With DFT (PBEsol), we obtain for KMgCuS2 (space group P-1) (remark: doubtful: it relaxed to a cell whose proportions differ from the given one's by over 8%) a theoretical largest gap near EF of 2.337 eV and a theoretical gap between the highest occupied and lowest unoccupied levels of 2.337 eV. Calculations on a zinc substitutional on silver (Zn_Ag) in cubic AgBC4N4 (space group P-43m) (doped with 14.3% zinc) with hybrid DFT (HSE06) yield a theoretical largest gap near EF of 5.403 eV, a theoretical gap between the highest occupied and lowest unoccupied levels of 0.000 eV, a total magnetic moment per cell of 1 μB and a max. atomic spin moment ms of 0.035 μB. Calculations on Rh substituting for Ga in wurtzite GaAs (space group P63mc) (1 in 24) with vdW-DF3-opt1 (remark: doubtful) yield a theoretical largest gap near EF of 0.307 eV. In experiments on undoped GaAs (zincblende, F-43m), the band gap is 1.4 eV. With DFT (r2SCAN), we obtain for Br substituting for Te in Ag2In2Se3Te (space group C2) (1 in 4) a theoretical largest gap near EF of 0.357 eV and a theoretical gap between the highest occupied and lowest unoccupied levels of 0.000 eV. Calculations on a neutral selenium-on-mercury antisite defect (Se_Hg) (site 1 of 2) in trigonal CdHgZnSe3 (space group P3m1) (supercell size: 36 atoms) with hybrid DFT (HSE06) yield a theoretical largest gap near EF of 1.281 eV and a theoretical gap between the highest occupied and lowest unoccupied levels of 1.281 eV. Calculations on a selenium substitutional on sulfur (Se_S) in orthorhombic AgHS (space group Aem2) (1/8 substitution) with r2SCANh yield a theoretical largest gap near EF of 2.737 eV and a theoretical gap between the highest occupied and lowest unoccupied levels of 2.737 eV. With hybrid DFT (HSE06), we obtain for a gallium substitutional on titanium (Ga_Ti) in trigonal TiSi2C3 (space group P3m1) (1/9 substitution) a theoretical largest gap near EF of 2.048 eV and a theoretical gap between the highest occupied and lowest unoccupied levels of 0.000 eV. With DD-PBE0, we obtain for a neutral sulfur-on-mercury antisite defect (S_Hg) (site 3 of 3) in trigonal CdHg3Zn2S6 (space group P3m1) (supercell size: 36 atoms) a theoretical largest gap near EF of 1.085 eV and a theoretical gap between the highest occupied and lowest unoccupied levels of 1.085 eV. Calculations on an iridium substitutional on osmium (Ir_Os) (site 1 of 2) in orthorhombic OsSi2 (space group Cmce) (1/16 substitution) with hybrid DFT (HSE06) yield a theoretical largest gap near EF of 1.432 eV and a theoretical gap between the highest occupied and lowest unoccupied levels of 0.000 eV. When undoped OsSi2 (Cmce) is measured, the band gap is 1.4 eV (thermal activation of high-temperature resistivity). Calculations on a zirconium substitutional on tantalum (Zr_Ta) in trirutile Ta2VO6 (1/8 substitution) with PBE0 (remark: not the ground state) yield a theoretical largest gap near EF of 1.030 eV, a theoretical gap between the highest occupied and lowest unoccupied levels of 0.000 eV, a total magnetic moment per cell of 11 μB and a max. atomic spin moment ms of 2.251 μB. Calculations on a phosphorus substitutional on oxygen (P_O) (6-fold site) in cubic Sr6ZrO8 (space group Fm-3m) (doped with 12.5% phosphorus) with hybrid DFT (HSE06) yield a theoretical largest gap near EF of 2.497 eV, a theoretical gap between the highest occupied and lowest unoccupied levels of 0.714 eV, a total magnetic moment per cell of 1 μB and a max. atomic spin moment ms of 0.346 μB. Calculations on trigonal SnSSe (space group P3m1) with HSE06+D3(BJ) yield a theoretical largest gap near EF of 1.187 eV and a theoretical gap between the highest occupied and lowest unoccupied levels of 1.187 eV. Experimentally, SnSSe (alloy, P-3m1) has a band gap of 1.59 eV (nanostructure, diffuse reflectance). Calculations on an iodine substitutional on chlorine (I_Cl) (next to 1 Au) in tetragonal double perovskite Cs2AgAuCl6 (1/18 substitution) with TPSS yield a theoretical largest gap near EF of 1.296 eV and a theoretical gap between the highest occupied and lowest unoccupied levels of 0.560 eV. Calculations on trigonal MoW11S6Te18 (space group P31m) with hybrid DFT (HSE06) yield a theoretical largest gap near EF of 0.466 eV and a theoretical gap between the highest occupied and lowest unoccupied levels of 0.466 eV. With hybrid DFT (HSE06), we obtain for Se substituting for O (site 1 of 2) in hexagonal BaTiO3 (space group P63/mmc) (1 in 18) a theoretical largest gap near EF of 1.794 eV and a theoretical gap between the highest occupied and lowest unoccupied levels of 1.794 eV. As measured, BaTiO3 (P4mm) has a band gap of 3.2 eV (undoped). With hybrid DFT (HSE06), we obtain for trigonal Ba3SrNb2O9 (space group P-3m1) a theoretical largest gap near EF of 4.554 eV and a theoretical gap between the highest occupied and lowest unoccupied levels of 4.554 eV. With DSH, we obtain for an iron substitutional on silicon (Fe_Si) in cristobalite SiO2 (space group P4_12_12) (doped with 12.5% iron) (remark: doubtful) a theoretical largest gap near EF of 5.260 eV. When undoped SiO2 (amorphous, fused silica) is measured, the band gap is 8.9 eV. With DD-RSH-CAM, we obtain for a sulfur substitutional on chlorine (S_Cl) (2-fold site) in triclinic H8CdCuO4Cl4 (space group P-1) (1/12 substitution) (remark: doubtful) a theoretical largest gap near EF of 3.098 eV. Calculations on a palladium substitutional on gallium (Pd_Ga) in tetragonal Ga2Se2Te (space group I4_1md) (1/12 substitution) with DSH yield a theoretical largest gap near EF of 0.969 eV, a theoretical gap between the highest occupied and lowest unoccupied levels of 0.101 eV, a total magnetic moment per cell of 1 μB and a max. atomic spin moment ms of 0.737 μB. With MS1, we obtain for a scandium substitutional on titanium (Sc_Ti) in ilmenite-type NiTiO3 (1/8 substitution) (remark: not the ground state) a theoretical largest gap near EF of 1.948 eV and a theoretical gap between the highest occupied and lowest unoccupied levels of 0.000 eV. With B3PW91, we obtain for tetragonal KFeO2 (space group I-42d) a theoretical largest gap near EF of 4.519 eV, a theoretical gap between the highest occupied and lowest unoccupied levels of 4.519 eV and a max. atomic spin moment ms of 3.912 μB. Experimentally, KFeO2 (Pbca) has an ordered moment of 3.91 μB (for Fe). Calculations on monoclinic Si2CN4 (space group Pc) with AM05 yield a theoretical largest gap near EF of 4.385 eV and a theoretical gap between the highest occupied and lowest unoccupied levels of 4.385 eV. Calculations on Mg2Cd2Se3Te (space group C2) with HISS yield a theoretical largest gap near EF of 2.764 eV and a theoretical gap between the highest occupied and lowest unoccupied levels of 2.764 eV. Calculations on a neutral vacancy on the gallium sublattice (V_Ga) (site 1 of 4) in monoclinic Ga2AlNP2 (space group Cm) (supercell size: 36 atoms) with r2SCAN+rVV10 yield a theoretical largest gap near EF of 0.397 eV and a theoretical gap between the highest occupied and lowest unoccupied levels of 0.000 eV.